At the r2SCAN+rVV10 level, the (010) face of V-Pd compound VPd5 (Cmmm, no. 65) (17.1 Å film) shows a work function of 4.83 eV. According to r²SCAN, the (100) face of yttrium platinum gallium germanide (YPt2GaGe) (P4/nmm, no. 129) (6.2 Å film) has a mean distance to the nearest neighbour of 2.582 Å, a distance between the film's outermost nuclei of 4.891 Å and a shortest distance between two atoms of 2.401 Å. At the HISS level, the (100) face of PdLaGeN (P4/nmm, no. 129) (5.9 Å film) (remark: doubtful: it includes the strain energy of another functional's geometry) shows a surface energy of 1.16 J/m². At the r2SCAN+SOC level, the Ru-Pb compound RuPb8 (P-62m, no. 189) shows a calculated band gap of 0.00 eV. According to SevenNet-0 (machine-learned potential), MnSr2TeO6 (I4/m, no. 87) (remark: not the ground state) has a lowest optical phonon at the zone centre (negative if imaginary) of -63.56 cm⁻¹. At the r²SCAN level, Sc2MoGa5 (I4mm) shows a density of states within about 0.2 eV of the Fermi level of 0.412 states/eV per atom. According to HSE06, SnGeCSi5 (P222) (remark: doubtful: it includes the strain energy of another functional's geometry) has an energy of mixing from SnGe2Si5 and SnC2Si5 in the P-42m structure of 58.94 meV/atom. According to PBEsol, the Mn_{Sb} defect in famatinite Cu3SbS4 (I-42m, no. 121) (1 in 4) has a density of states within about 0.4 eV of the Fermi level of 0.361 states/eV per atom, a spin polarisation near the Fermi level of 14.38 %, a net spin moment of the cell of 1.996 μB and a largest spin moment on one atom of 2.425 μB. At the r2SCAN+SOC level, the (110) face of Mg-Pd-Al compound MgPd5Al4 (P4/mmm, no. 123) (8.6 Å film) shows a work function of 4.62 eV. At the r²SCAN level, TaNb2Mn3 (P4/mmm) shows a volume of 14.2 Å³ per atom. According to PBEsol, a (001) film of Ti3In (about 10 Å thick ({10-10} on the underlying hexagonal axes)) has a work function of 4.08 eV. At the r²SCAN level, the (001) face of Cu-Sn compound CuSn2 (Pnma, no. 62) (5.9 Å film) shows a work function of 4.41 eV. At the r²SCAN level, Ga substituting for Al (site 6 of 9) in Pt4Cu2Al9 (P3m1) (1 in 27) shows a substitution energy of 0.48 eV. According to PBEsol, hafnium platinum aluminum antimonide (Hf2Pt2AlSb) (I-42d, no. 122) has a lowest optical phonon at the zone centre (negative if imaginary) of 94.14 cm⁻¹. At the HSE06 level, the (100) face of Hf-Ir-Co compound Hf2IrCo2 (P4/mbm, no. 127) (9.9 Å film) (remark: doubtful: it includes the strain energy of another functional's geometry) shows a surface energy of 0.69 J/m². According to vdW-DF2, a neutral Au-on-Ag antisite in SrAu2AgZn2 (P-3m1) (36-atom cell, from the pure elements) (remark: doubtful: it includes the strain energy of another functional's geometry) has a defect formation energy of -0.19 eV. According to r²SCAN, τ-AlMn has a density of states within about 0.4 eV of the Fermi level of 0.530 states/eV per atom, a spin polarisation near the Fermi level of -40.41 % and a largest spin moment on one atom of 2.807 μB. Experimentally, AlMn (τ, P4/mmm) has an ordered moment of 1.94 μB (for Mn). According to HSE06, the Yb-Pd-Ir compound Yb2Pd3Ir (R-3m, no. 166) (remark: doubtful: it includes the strain energy of another functional's geometry) has an energy of mixing from YbIr2 and YbPd2 in the Fd-3m structure of 63.86 meV/atom. At the r²SCAN level, Ga2In5AsSb6 (Cm, no. 8) shows an energy of formation of -0.23 eV per atom. At the HSEsol level, InAsO4 (I41/amd, no. 141) shows a calculated smallest direct gap of 3.700 eV. At the r²SCAN level, the neutral Va_{Be} defect (10-fold site) in Be-Zr compound Be17Zr2 (R-3m, no. 166) (38-atom cell) shows a mean outward shift of the defect site's first shell of neighbours of -0.019 Å and a largest shift of a host atom of 0.054 Å. At the HSE06 level, the (110) face of cesium potassium antimonide (CsK2Sb) (Fm-3m, no. 225) (6.0 Å film) shows an ionization potential of 2.17 eV. Measurements on CsK2Sb (Fm-3m) find an ionisation energy of 1.93 eV (film, photoemission spectral response). At the r2SCAN+D3(BJ) level, Br substituting for S (next to 2 Sn and 1 Ti) in ZrTiSn2S8 (P2/m) (1 in 16) shows a lattice constant a of 6.371 Å, a lattice constant b of 3.612 Å, a lattice constant c of 11.83 Å, a mean distance from the doped site to its 3 nearest neighbours of 2.791 Å and a change in volume per atom of 2.245 %. At the MACE-MPA-0 (machine-learned potential) level, the neutral Va_{Al} defect in CsCl-type AlY (32-atom cell, Al-rich) shows a defect formation energy of 1.37 eV.